First-principles data

Calculations on Al<sub>2</sub>Cu<sub>2</sub>CoRu (Fmm2, #42) with HSEsol yield a total magnetic moment per atom of 0.50 μ_B/atom. With r²SCAN, we obtain for InNiSc<sub>2</sub>O<sub>6</sub> (R3, #146) a total magnetic moment per atom of 0.10 μ_B/atom. With TM, we obtain for Re<sub>2</sub>W<sub>2</sub>Se<sub>5</sub>Te<sub>3</sub> (P3m1, #156) a total magnetic moment per atom of 0.05 μ_B/atom. With r²SCAN+D3(BJ), we obtain for VTiNbS6 (Cm) (-2.25% uniaxial strain along [010], other dimensions held) a total magnetic moment per atom of 0.22 μ_B/atom. With r²SCAN+rVV10, we obtain for Co<sub>3</sub>Pd<sub>2</sub>Mn (C2/m, #12) a total magnetic moment per atom of 1.73 μ_B/atom. Calculations on Mn3Ga4 (Immm) with r²SCAN yield a total magnetic moment per atom of 1.33 μ_B/atom. With HLE17, we obtain for AlCo3 (Pm-3m) (+3% biaxial strain in the (001) plane, other dimensions held) a total magnetic moment per atom of 1.10 μ_B/atom. Calculations on Ni<sub>12</sub>Pt<sub>3</sub>Fe (P4/mmm, #123) (cell parameters taken from FeCo<sub>3</sub>Ni<sub>12</sub>) with PBEsol yield a total magnetic moment per atom of 0.65 μ_B/atom. With r²SCAN, we obtain for GdKTe<sub>2</sub> (R-3m, #166) (uniaxial strain ∥ [1-100]: +1%) a total magnetic moment per atom of 1.75 μ_B/atom. With rVV10, we obtain for VZrS<sub>3</sub>Se (Pm, #6) (uniaxial strain ∥ [010]: +1.5%) a total magnetic moment per atom of 0.17 μ_B/atom. With LDA+U, we obtain for CrCdF<sub>6</sub> (R-3, #148) a total magnetic moment per atom of 0.25 μ_B/atom. With HSE06, we obtain for Sr2TiRuO6 (Fm-3m) a total magnetic moment per atom of 0.20 μ_B/atom. Calculations on RhNiAgCl<sub>6</sub> (P-31m, #162) (cell parameters taken from KNiRhCl<sub>6</sub>) with OFR2 yield a total magnetic moment per atom of 0.22 μ_B/atom. With LDA, we obtain for Ni<sub>3</sub>CoPd<sub>2</sub>Pt<sub>2</sub>Mn<sub>4</sub> (I4mm, #107) a total magnetic moment per atom of 1.40 μ_B/atom. Calculations on Co<sub>3</sub>Mn (P4/mmm, #123) with PBEsol yield a total magnetic moment per atom of 1.89 μ_B/atom. Measurements on Co0.75Mn0.25 (alloy, Fm-3m) find a saturation moment per atom of 0.5 μB (magnetisation). Calculations on LaMg<sub>2</sub>Er (Fm-3m, #225) with PBEsol yield a total magnetic moment per atom of 0.63 μ_B/atom. With PBEsol, we obtain for Fe2Co2Al3Si (P4/mmm) (P4/mmm order with 25% unlike pairs) (remark: doubtful) a total magnetic moment per atom of 0.05 μ_B/atom. With PBEsol, we obtain for ZrNbTi2V2Ru2 (P-4m2) a total magnetic moment per atom of 0.00 μ_B/atom. Calculations on Fe<sub>2</sub>CuSi (Fm-3m, #225) with PBEsol yield a total magnetic moment per atom of 0.60 μ_B/atom. With HSE12s, we obtain for TiIn<sub>2</sub>CoO<sub>6</sub> (R3, #146) a total magnetic moment per atom of 0.30 μ_B/atom. With WC, we obtain for CuAl2-type iron distannide (-2.4% (001) biaxial strain) a total magnetic moment per atom of 0.44 μ_B/atom. With HSE06, we obtain for Co<sub>2</sub>YSb<sub>2</sub> (I4/mmm, #139) a total magnetic moment per atom of 0.38 μ_B/atom. Calculations on Sn<sub>2</sub>Fe<sub>2</sub>Y (I4/mmm, #139) (cell parameters taken from YPd<sub>2</sub>Sn<sub>2</sub>) with SCAN yield a total magnetic moment per atom of 1.10 μ_B/atom. With r²SCAN, we obtain for 5H-CrBaO<sub>3</sub> (remark: not the ground state) a total magnetic moment per atom of 0.40 μ_B/atom. Calculations on MoVBr<sub>6</sub> (R-3, #148) with LDA yield a total magnetic moment per atom of 0.30 μ_B/atom. Calculations on Ru2Co3Pd2 (C2/m) with r²SCAN yield a total magnetic moment per atom of 1.01 μ_B/atom. With HSE06, we obtain for Zn<sub>3</sub>MnTe<sub>2</sub>Se<sub>2</sub> (Cmm2, #35) (remark: not the ground state) a total magnetic moment per atom of 0.62 μ_B/atom. With LDA, we obtain for PtU<sub>2</sub>C<sub>2</sub> (I4/mmm, #139) a total magnetic moment per atom of 0.42 μ_B/atom. With r²SCAN, we obtain for IrRuMoO<sub>6</sub> (P-3m1, #164) a total magnetic moment per atom of 0.21 μ_B/atom. With PBEsol, we obtain for IrAg<sub>2</sub>BaF<sub>8</sub> (P2/m, #10) ((100) in-plane biaxial strain of +4.5%, no out-of-plane cell relaxation) a total magnetic moment per atom of 0.08 μ_B/atom. Calculations on Gd<sub>2</sub>O<sub>3</sub> (gadolinium(III) oxide) (P6<sub>3</sub>/mmc, #194) with LC-ωPBE yield a total magnetic moment per atom of 2.80 μ_B/atom. Calculations on Rh<sub>10</sub>VMn (Imm2, #44) with r²SCAN (remark: not the ground state) yield a total magnetic moment per atom of 0.12 μ_B/atom.